At the GGA-PBEsol level, Au2O3 in Fdd2 shows a volume of 13 Å³/atom. In experiments on Au2O3 (Fdd2), the volume is 12.95 Å³/atom (diffraction).
According to PBE+D3(BJ), PtSeTe in P3m1 (P = 1 GPa) has a volume of 21 Å³/atom.
At the SCAN level, MoVS2Se2 in P-6m2 (+2.4% biaxial strain in the (0001) plane) shows a largest spin moment on one atom of 1.132 μB.
At the LAK level, BaPbZr2O6 in P4/mmm (+0.5% biaxial strain in the (001) plane) shows an electron effective mass of 0.87 m_e.